DFT results

Calculations on tin silicide (SnSi₇) [Cmm2] with MACE-MPA-0 (machine-learned potential) yield a volume per atom of 23.3 Å3/atom.
With DFT-r2SCAN, we obtain for V4Cr [I4/m] a volume per atom of 12.8 Å3/atom.
Calculations on MoAlN2 [I41/amd] with r2SCAN+rVV10 yield a volume per atom of 9.3 Å3/atom.
With DFT (LDA), we obtain for Cd₄SeSPo₂ [I-4] a volume per atom of 29.9 Å3/atom.
With DFT-PBEsol, we obtain for Ga₂AlN₂Sb [Cm] a volume per atom of 15.0 Å3/atom.
With DFT-r2SCAN, we obtain for AlP (aluminum monophosphide) [P4₂/mnm] (-1.5% uniaxial deformation along [001]) a volume per atom of 21.3 Å3/atom.
Calculations on zinc tin selenide (Zn₃SnSe₄) [I-42m] with DFT-HSE06 yield a volume per atom of 26.5 Å3/atom.
With optB88-vdW, we obtain for β-GaS [P63/mmc] a volume per atom of 22.2 Å3/atom. As measured, it has a volume of 21.57 Å³/atom (diffraction).
Calculations on the Ti-Cr compound Ti₅Cr [P4/mmm] with r2SCAN+rVV10 yield a volume per atom of 16.1 Å3/atom.
Calculations on magnesium zinc oxide (MgZn₃O₄) [P-43m] with AM05 yield a volume per atom of 11.9 Å3/atom.
With PET-OMAD-S (machine-learned potential), we obtain for the Rh-Pd-Cu-Al compound RhPdCuAl [F-43m] ((111)-plane biaxial strain: +3%) a volume per atom of 13.6 Å3/atom.
Calculations on the Mg-Sc-Ti compound MgScTi [I4mm] with HSEsol yield a volume per atom of 20.7 Å3/atom.
With DFT-HSE06, we obtain for molybdenum mercury indium fluoride (MoHgInF₆) [P312] (remark: doubtful: two programs disagree under PBEsol) a volume per atom of 23.7 Å3/atom.
With r2SCAN-L, we obtain for CoNiCuSn2 [P3m1] a volume per atom of 15.8 Å3/atom.
With MS0, we obtain for BeO (beryllium monoxide) [P4₂/mnm] (-2% uniaxial deformation along [110]) a volume per atom of 7.0 Å3/atom. When unstrained BeO (P42/mnm) is measured, the volume is 6.97 Å³/atom (diffraction).
With DFT-PBEsol, we obtain for WMoSi [Pmmn] a volume per atom of 14.7 Å3/atom.
With r2SCAN+D3(BJ), we obtain for LiYCl4 [C2/m] (+1% uniaxial strain along [010]) a volume per atom of 25.0 Å3/atom.
With PET-OMAD-S (machine-learned potential), we obtain for strontium rhodium silicide (SrRhSi₃) [I4mm] a volume per atom of 17.7 Å3/atom.
With DFT-HSE06, we obtain for the Ta-Nb-W compound Ta₂NbW₅ [P-4m2] a volume per atom of 16.4 Å3/atom.
Calculations on AcCuOTe [P4/nmm] with DFT-r2SCAN yield a volume per atom of 21.8 Å3/atom.
Calculations on the Ta-Cr compound Ta₄Cr₃ [P6/mmm] with rVV10 yield a volume per atom of 15.8 Å3/atom.
With r2SCAN+SOC, we obtain for scandium copper sulfide (Sc₅CuS₈) [F-43m] a volume per atom of 21.1 Å3/atom.
With DFT-PBEsol, we obtain for SnSiO₄ [I-4] (-1.2% uniaxial deformation along [100]) a volume per atom of 17.6 Å3/atom.
Calculations on Al₅PAsSb₃ [R3m] with r2SCAN+rVV10 yield a volume per atom of 26.0 Å3/atom.